Calculated properties

* Mg2CdTe3 [Cc], (010) surface: the study of adsorption in HSE06 (starting from r²SCAN+rVV10's structures) adsorption energy of CO by HSE06 -0.37 eV
* Li1 Mg3 O11 P3 [Pnma, No. 62]: r2SCAN magnetic moment 0.00 μB/atom
* C2 Ta3 [R-3m, No. 166]: r2SCAN formation energy -0.71 eV/atom
* N12 Pt1 Ta11 [R32, No. 155]: r2SCAN density 15.00 g/cm³, energy above competing phases 179 meV/atom, cohesive energy 7.41 eV/atom, states at Fermi level 0.14 per eV per atom
* MnAlSiO5 [Pnnm]: r²SCANh volume 11.4 Å³/atom
* Au2 In3 La1 (111) [C2/m, No. 12]: r2SCAN surface energy 0.83 J/m2
* δ-TaNi₃: r²SCAN+rVV10 volume 11.9 Å³/atom [measured: volume = 12.22 Å³/atom (diffraction)]
* Mo₂GaC MAX phase: r²SCAN with the coupling to phonons Sommerfeld coefficient γ in r2SCAN 9.71 mJ/(mol K²)
* Br1 Hf8 N32 Sc24 [Cm, No. 8], non-spin-polarized: r2SCAN volume 11.6 Å³/atom
* Zr8O3N2 [C2/m], (221) surface: r2SCAN surface energy 1.80 J/m2
* Ca1 Ni2 Sn1 [Pmma, No. 51]: r2SCAN formation energy -0.33 eV/atom
* zincblende ZnO, nickel substitutional on zinc: the study of a defect (r²SCAN, against HSE06's band edges) defect's formation energy in mid-gap, under the growth that favours it 0.51 eV
* Ge1 O8 Si3 [Immm, No. 71]: an optimally tuned hybrid (PBE-based) tuned share of exact exchange at short range 33.9 %, spread of the Wannier function that it's tuned on 0.81 Å²
* Ge2 K2 O5 [C2/c, No. 15]: r²SCAN+rVV10 electron self-trapping energy 0.29 eV, depth of the self-trapped electron's level 2.52 eV
* Ag23 Li1 O32 P8 [I-4, No. 82]: r²SCANh volume 13.4 Å³/atom
* orthorhombic SnS [Pnma, No. 62], sodium substitutional on tin: a hydrogen-like model (on r²SCAN+rVV10's band mass) (remark: a hydrogen-like estimate) defect's acceptor level by HSE06, above the valence-band top 0.01 eV, defect's deepest level by HSE06, from the nearer band edge 0.01 eV
* Y2FeC4 [Ibam], (110) surface, slab: large: RPBE adsorption energy of O by RPBE -2.215 eV
* Hf1 O4 Ti1 [P2₁2₁2, No. 18]: HSE06, of the electrons alone, at long wavelengths birefringence 0.096, refractive index 2.235 [measured: Hf1 O4 Ti1 (orthorhombic, Pbcn): refractive index = 2.2 (film, at 550 nm, annealed, XPS Hf:Ti 0.38:0.62)]
* YCu4Si2 [P42/mnm], (211) surface: r2SCAN (remark: on (211), next to Cu and Y) barrier to splitting gaseous H2 in r2SCAN 0.24 eV, barrier to splitting adsorbed H2 in r2SCAN 0.46 eV, transition-state energy for splitting H2 in r2SCAN 0.24 eV, energy of H2's fragments side by side in r2SCAN -0.63 eV
* Se1 Si1 [Cmc2₁, No. 36]: r²SCAN+D4 magnetic moment 0.00 μB/atom
* C3 Nb2 V1 [C2/m, No. 12]: r2SCAN volume 10.6 Å³/atom
* Ir1 O4 Sr2 (001) [I4₁/acd, No. 142]: r2SCAN surface energy 0.68 J/m2
* As2 Se3 [C2/m, No. 12]: r²SCAN+rVV10 volume 24.2 Å³/atom [measured: volume = 23.13 Å³/atom (diffraction)]
* H1 K1 S1 [P2₁/m, No. 11]: r²SCAN+rVV10 magnetic moment 0.00 μB/atom